DFT results

When Nb3VMo2Si4 (Amm2) is calculated with PET-MAD-S 1.6 (machine-learned potential), the formation energy is -0.6 eV/atom.
When Pd3Au3Cu2 (Immm) is calculated with vdW-DF3-opt2 (remark: doubtful: it includes the strain energy of another functional's geometry), the formation energy is -0.1 eV/atom.
We ran MACE-MPA-0 (machine-learned potential) on LaRhSb2 (P4/nmm) and found that its formation energy is -0.9 eV/atom.
We ran MS-PBEl on BaIn2Te4 (P4/nbm) (remark: doubtful: it includes the strain energy of another functional's geometry) and found that its formation energy is -0.8 eV/atom.
When Au2ZnGeS4 (Pmn2_1) is calculated with PET-OMAD-S (machine-learned potential), the formation energy is -0.3 eV/atom.
We ran r2SCAN+rVV10 on TlCdF2Cl (P4mm) and found that its formation energy is -1.9 eV/atom.
We ran TPSS on ZrNb3Ti2Ge4 (Amm2) (remark: doubtful: it includes the strain energy of another functional's geometry) and found that its formation energy is -0.7 eV/atom.
We ran TM on TaNb12Sb3 (Pmmm) (remark: doubtful: it includes the strain energy of another functional's geometry) and found that its formation energy is -0.3 eV/atom.
When Zr5Se4 (I4/m) is calculated with PET-OMat-S (machine-learned potential), the formation energy is -1.2 eV/atom.
When Ti2NiAl3 (P6_3/mmc) is calculated with DFT-HSE06 (remark: doubtful), the formation energy is -0.6 eV/atom.
When TiCu3Al2 (P6_3/mmc) is calculated with r2SCAN+rVV10, the formation energy is -0.3 eV/atom.
We ran BEEF-vdW on ThSi2-type USi2 and found that its formation energy is -0.3 eV/atom. Experiment gives it a formation enthalpy of -131 kJ/mol, or -0.451 eV/atom (direct-reaction calorimetry).